Calculated properties

Q: What does r2SCAN meta-GGA give for MgZn2Te3 (space group Imm2)?
A: The longest center-to-vertex distance in the Mg coordination polyhedron is 2.798 Å.

Q: What does DFT (PBE) give for NaLaO$_{2}$ (space group R$\bar{3}$m)?
A: The calculated E$_{gap}$ is 3.81 eV.

Task: estimate the MACE-MPA-0 (machine-learned potential) result for Mn$_{3}$Co$_{6}$Ga$_{2}$Ge (space group P$\bar{3}$m1).
Answer: G$_{H}$ 91.16 GPa, Hill-averaged Young's modulus 233.5 GPa, second-order elastic constant C$_{11}$ 338.8 GPa, second-order elastic constant C$_{12}$ 115.3 GPa, second-order elastic constant C$_{13}$ 79.59 GPa and second-order elastic constant C$_{33}$ 369.6 GPa

Task: estimate the DFT (PBE) result for Ba$_{2}$FeNbO$_{6}$ (space group P4/mmm) (+1.2% shear deformation between [100] and [001]).
Answer: calculated E$_{gap}$ 0.00 eV

Q: What does DFT-LDA give for lonsdaleite Si (ε$_{biax}$ = -1% in the (10$\bar{1}$0) plane)?
A: The calculated E$_{gap}$ is 0.16 eV.
Experiment gives unstrained Si (4-layer polytype, P63/mmc) a band gap of 1.2 eV (optical transmission).

Q: What does DFT (PBE) give for rutile VO2 (space group P42/mnm)?
A: The mass density is 4.619 g/cm³, the mean NN distance is 1.923 Å, the a is 4.583 Å, the unit-cell edge length c is 2.839 Å and the ⟨d$_{NN}$⟩ (V site, 6-fold coordination) is 1.930 Å.
Experimentally, it has a density of 4.65 g/cm³ (C4 (rutile type)) and a = 4.53, c = 2.869 Å (VO2 (R), rutile, polycrystal).

Q: What does DFT (PBE) give for ZnTiIr2 (space group Fm-3m) (-0.8% biaxial strain in the (111) plane)?
A: The lowest zone-centre optic mode frequency (negative when imaginary) is 161.3 cm^-1.

Task: estimate the DFT-LDA result for Ge$_{2}$Al$_{2}$Te$_{5}$ (space group P$\bar{3}$m1).
Answer: formation enthalpy -0.23 eV per atom